At the r2SCAN level, LaVS3 in Pnma shows a me* of 2.00 mₑ.
According to r2SCAN, FrCuCoS2 in I-4m2 has a me* (DOS) of 1.1 mₑ, an effective density of states at the conduction band edge at 300 K of 2.8e+19 cm^-3, a ΔE to next CB (same spin) of 0.18 eV, a hole effective mass of 2.1 mₑ, a mh* (DOS) of 3.8 mₑ and an effective density of states in the valence band at 300 K of 1.8e+20 cm^-3.
According to r2SCAN, KAsH in C2/m has a formation energy per atom of -0.37 eV per atom.
According to HSE06, Na2SrSnS4 in R3c has a calculated smallest direct gap of 3.37 eV, a calculated energy gap including spin-orbit interaction of 3.34 eV and a calculated lowest direct energy gap with spin–orbit effects of 3.34 eV. When it is measured, the optical gap is 3.12 eV (at an unstated temperature, from the absorption edge) and the band gap is 3.12 eV (powder, optical absorption edge).
According to r2SCAN+rVV10, Hg3ZrO2F6 in P-3m1 has a minimum Zr–F interatomic distance of 2.01 Å and a minimum Hg–O interatomic distance of 2.06 Å.
At the HSE06 level, KNiInF6 in P-31c shows a largest sphere-integrated Ni moment magnitude of 1.76 μ_B.
According to r2SCAN, Sc5CCl8 in C2/m has an elastic constant C46 of 1.4 GPa.
At the r2SCAN level, La4ZrSn3 in I4/mcm shows a ħω_p of 2.13 eV, a √⟨v_F²⟩ of 2.75 ×10⁵ m/s, a product of electrical resistivity ρ and carrier mean free path λ of 33.2 ×10⁻¹⁶ Ω m², a lowest plasma frequency ωp of 1.83 eV, a max. plasma freq. of 2.64 eV and a product of resistivity and electron mean free path along the most favourable axis of 24.4 ×10⁻¹⁶ Ω m².
At the r2SCAN+rVV10 level, Al3Te4 in R-3m shows a bare Drude plasma energy of 3.31 eV, a smallest principal Drude plasma energy ħω_p of 1.21 eV, a lowest plasmon energy ħω_pl of 16.46 eV, an interband absorption edge of 0.87 eV, a total solar absorptance of an opaque surface of 62 % and a daylight transmission at 10 nm thickness of 49 %.
At the r2SCAN level, Y2InSn in Amm2 shows an ε″ (interband, 0.5 eV) of 29, an ε″ (interband, 0.75 eV) of 25, an ε″ (interband, 1 eV) of 15, an ε″ (interband, 1.25 eV) of 11, an ε″ (interband, 1.5 eV) of 14 and an ε″ (interband, 2 eV) of 14.
At the r2SCAN+U level, Ba9Ca3La4Fe8O30 in P1 shows a calculated band gap of 2.74 eV.
According to r2SCAN shifted to the HSE06 gap, Fr2SiF6 in Fm-3m has an optical absorption edge at 10 μm⁻¹ (direct transitions only) of 9.71 eV, an α_direct at λ = 589 nm of 0.00 per μm and a maximum theoretical PV efficiency for a 0.5-micrometer-thick absorber (direct absorption only) of 0.0 %.
According to r2SCAN, Ni7As2Te in I4/mmm has a product of resistivity and electron mean free path along the least favourable axis of 45.5 ×10⁻¹⁶ Ω m².
According to r2SCAN+rVV10, C12H14BrCuN2 in P-1 has a hole effective mass at 16° from [10−1] of 33 mₑ.
At the r2SCAN+U+rVV10 level, CsWOBr4 in C2 shows a ΔE_hull of 34 meV per atom and a volumetric mass density of 5.31 g/cc.
According to r2SCAN+U, Ra2LaCu2CoO7 in Pmmm (remark: One compound that might be among its lowest competing phases, Ra8Co7O21 (structure by analogy, space group Fdd2, with 72 atoms in its primitive cell), went uncalculated, so the energy above the hull may be too low) has a ΔE_hull of 25 meV per atom.